Calculated properties

formula; space group; system; method; remark; result; experimental value
monoclinic ordered In0.25Al0.75N; Pm; biaxial ε_∥ = +3%, (001) plane; HSE06@PBE; -; calculated VBM–CBM gap 3.15 eV; -
Hg3Zn2S5; R3m; -; Stillinger-Weber (force field); -; "elastic modulus C44 23.13 GPa; ν_VRH 0.350; longitudinal acoustic velocity (polycrystalline average) 4.297 km/s; v_t (polycrystal) 2.062 km/s; Debye temperature Θ_D from the average sound velocity 243.3 K"; -
rhombohedral CaNi3SiGe3O12; R-3; -; DFT (r2SCAN); -; m_e* 3.26 mₑ; -
monoclinic C18H8N4O2; C2/m; 4 GPa; DFT (LDA); doubtful; m_e* 1.03 mₑ; -
trigonal cesium hexachloroplutonate(IV); P-3m1; -; PET-OMat-S (machine-learned potential); -; cell volume per atom 35.2 Å³ per atom; volume 32.26 Å³/atom (diffraction)
tetragonal V5WRu4; P4/mmm; -; DFT (r2SCAN); -; compression modulus 269 GPa; -
orthorhombic CoPdNi3; Imm2; -1.2% [001] uniaxial strain; DFT (PBEsol); -; calculated VBM–CBM gap 0.00 eV; -
wolframite-type gallium orthotantalate; -; biaxial ε_∥ = +2%, (010) plane; DFT (PBEsol); -; "E_strained − E_unstrained 9.286 meV per atom; mean biaxial stress (tension positive) 6.930 GPa"; -
Ni4Au3; I4/mmm; spins ferromagnetic; hybrid DFT (HSE06); -; calculated VBM–CBM gap 0.00 eV; -
monoclinic ordered Mo0.75W0.25Se2; Cm; -; GFN1-xTB (tight binding); doubtful: it relaxed to a cell whose proportions differ from the given one's by over 8%; cell volume per atom 19.6 Å³ per atom; -
tetragonal LiCdBN2; I-4m2; -; HSEsol; -; cell volume per atom 14.5 Å³ per atom; -
hexagonal Nb6CuAsP; P-6; -; r2SCAN+SOC; -; cell volume per atom 16.5 Å³ per atom; -
triclinic C17H22O5S; P1; -; rVV10; -; cell volume per atom 8.8 Å³ per atom; volume 9.11 Å³/atom (100 K, diffraction)
AlInSi2Te6; P312; -; r2SCAN+D3(BJ); -; m_e* 0.27 mₑ; -
Sr3SnH2; Cmcm; -; r2SCAN+rVV10; -; calculated minimum direct band gap 0.421 eV; -
hexagonal Cu7Ag; P-6m2; biaxial ε_∥ = -0.75%, (10-10) plane; DFT (r2SCAN); -; cell volume per atom 12.2 Å³ per atom; -